According to PBE, Na4TaO4Cl (space group C2/c) has an average volume per atom of 15.9 A^3/atom.

At the r²SCAN level, La6NiAl2 (space group Immm) (spin polarization neglected) shows an average volume per atom of 30.6 A^3/atom.

At the r²SCAN level, KB2H7 (space group P212121) shows an average volume per atom of 10.6 A^3/atom.

At the r²SCAN level, Be2ScF7 (space group C2/m) shows an average volume per atom of 16.7 A^3/atom.

According to r²SCAN, CaBe2N2 (space group P-3m1) has an average volume per atom of 9.1 A^3/atom. When CaBe2N2 (I4/mcm) is measured, the volume is 10.64 Å³/atom (diffraction).

According to HSE06, Pr2CuGaO6 (space group P21/c) has an average volume per atom of 11.6 A^3/atom.

According to HSE06, NaAg2PS4 (space group I-42m) has an average volume per atom of 22.8 A^3/atom.

According to PBE, CaCePt2 (space group Fm-3m) has an average volume per atom of 22.1 A^3/atom.

According to r²SCAN, Li4HgAs2 (space group Ima2) has an average volume per atom of 17.4 A^3/atom.

At the r2SCAN+D4 level, BiCdO2Cl (space group P21/m) shows an average volume per atom of 18.7 A^3/atom. In experiments on BiCdO2Cl (P21/m), the volume is 18.65 Å³/atom (293 K, diffraction).

According to PBE0, BaYb2F6 (space group P-62m) has an average volume per atom of 15.1 A^3/atom.

At the r²SCAN level, Fe3RhPd2 (space group Pmm2) shows an average volume per atom of 13.6 A^3/atom.